Computed values

When the (010) surface of Sn5S6 (C2/m) (t_film = 11.2 Å) is calculated with r2SCAN, the ⟨dNN⟩ is 2.567 angstrom, the film thickness (nucleus to nucleus) is 9.496 angstrom and the minimum interatomic distance is 2.425 angstrom.

When CaPd4Ga6 (P-6m2) is calculated with AM05 (remark: doubtful: it includes the strain energy of another functional's geometry), the ΔEf is -0.61 eV/atom.

We ran HSE06 on the (110) surface of ZnCaBaAs2 (Cmc2_1) (t_film = 4.2 Å) and found that its electron affinity (EA) is 1.82 eV.

When FeRuAl6 (Pmn21) is calculated with HSE06 (remark: doubtful: two programs disagree under PBEsol), the optical constant k at λ = 589 nm is 1.223 and the refractive index at 193 nm is 1.639.

We ran r2SCAN on a neutral F interstitial in RbSbTe2 (R-3m) (28-atom cell) and found that its calculated largest spacing between adjacent energy levels near the Fermi level is 0.892 eV and its calculated energy gap between occupied and unoccupied states is 0.000 eV.

In experiments on LiMnPO4 (olivine, Pnma), the ordered moment is 4.29 μB (for Mn). When lithium manganese phosphate (LiMnPO4) (Cmcm) is calculated with vdW-DF2 (remark: not the ground state), the highest spin moment of any atom is 4.530 μB.

When a two-dimensional crystal of TiHf2Se2Te4 (C2/m) (1L) is calculated with vdW-DF3-opt2, the energy of cleavage is 0.34 J m-2.

When the (100) surface of MnNb2Si2 (P4/mbm) (t_film = 6.3 Å) is calculated with PBEsol (remark: not the ground state), the vacuum work function is 4.21 eV.

When undoped Zn2GeO4 (R-3) is measured, the band gap is 4.68 eV. We ran HSE06 on Ge-site Ga in zinc germanate (Zn2GeO4) (I4_1/amd) (1 in every 4 substituted) and found that its calculated largest spacing between adjacent energy levels near the Fermi level is 2.712 eV, its calculated energy gap between occupied and unoccupied states is 0.000 eV, its total spin magnetic moment of the cell is 1 μB and its highest spin moment of any atom is 0.131 μB.

We ran r2SCAN on a neutral O vacancy (site 1 of 2) in TaFeMg2O6 (R3) (supercell size: 40 atoms, reference: pure elements) (remark: not the ground state) and found that its E_f is 5.58 eV.

We ran HSE06 on the (110) surface of Ni5Ir4 (I4/mmm) (t_film = 22.0 Å) and found that its vacuum work function is 5.22 eV.

We ran PET-MAD-S 1.6+D3(BJ) (machine-learned potential) on BaAuSbTe3 (P21/m) and found that its Voigt–Reuss–Hill shear modulus is 17.02 GPa, its E_VRH is 43.17 GPa, its Poisson's ratio (Hill) is 0.269, its polycrystalline longitudinal sound velocity is 2.763 km/s, its S-wave velocity of the polycrystalline material is 1.554 km/s and its Debye temperature from elastic constants is 160.6 K.